First-principles data

crystal	space group	case	experiment	method	theoretical E_gap [eV]
B2 ScAl	-	under biaxial strain of -2.4% in the (001) plane	-	PBE	0.00
Ta3Ru2Rh2Co5	Pmm2	-1.5% biaxial strain in the (001) plane	-	r²SCAN+rVV10	0.00
In5Ga3S8	No. 5	-	-	HSE06@PBE	0.76
GeSi2N4	No. 11	under biaxial strain of +1% in the (100) plane	-	PBEsol	3.24
Zr3Ti3In2C2	No. 115	under biaxial strain of +2.25% in the (001) plane	-	PBE	0.00
BaCaF4	No. 166	+1.5% equibiaxial strain in (11-20), other strain components zero	-	HSE06@PBE	8.51
orthorhombic MgSiN2	-	-	band gap = 5.6 eV (X-ray emission and absorption)	r²SCAN+D3(BJ)-ATM	4.72
NiAs-type NiBi	-	-2% [0001] uniaxial strain	unstrained NiBi (B8_1, P63/mmc): band gap = 0 eV (a metal, no gap)	PBEsol	0.00
VSnTe4	No. 10	+0.75% [100]/[010] shear strain	-	LDA	0.00
anatase TiO2	No. 141	-	band gap = 3.2 eV (anatase)	HSE06	3.54
ThP2C	No. 166	at the lattice parameters of ThB2C	-	vdW-DF-cx	0.00
Ru2FeBi	Fm-3m	on the lattice of Ru2FeSn	-	PBE	0.00
Pt3S2Se4	No. 12	under biaxial strain of -1.6% in the (001) plane	-	LDA	0.00
Mg2PbSiP4	I-4	at 10 GPa	-	HSE06@PBE	1.67
Mo4S2SeTe5	No. 156	+1% [11-20] uniaxial strain	-	LDA	0.00
In4Ga2As3Sb3	No. 38	under 3 GPa	-	PBEsol	0.00